Computed values

PET-OMAD-S (machine-learned potential) run on ZnHgSSe (P3m1) finished: volume = 23.7 Å³ per atom
r²SCAN+D3(BJ) run on 2H-SnS2 (P-3m1), -1.5% biaxial strain in the (0001) plane finished: volume = 22.4 Å³ per atom
SCAN run on cubic perovskite CsGeBr₃ finished: volume = 33.6 Å³ per atom
PBE run on rock-salt PbSe (Fm3̄m) finished: volume = 29.9 Å³ per atom; vs measured: volume = 28.45 Å³/atom (120 K, diffraction)
r2SCAN run on B2 AgSc, at 10 GPa finished: volume = 18.2 Å³ per atom; vs measured: AgSc (Pm-3m) at ambient pressure: volume = 19.86 Å³/atom (diffraction)
PBEsol run on AlRu₂Mo (Fm3̄m) finished: volume = 13.9 Å³ per atom
PW91 run on hcp Tc (P6₃/mmc) finished: volume = 14.6 Å³ per atom; vs measured: volume = 14.30 Å³/atom (diffraction)
PET-MAD-S 1.6 (machine-learned potential) run on famatinite Cu₃SbS₄ finished: volume = 19.4 Å³ per atom; vs measured: volume = 19.55 Å³/atom (diffraction)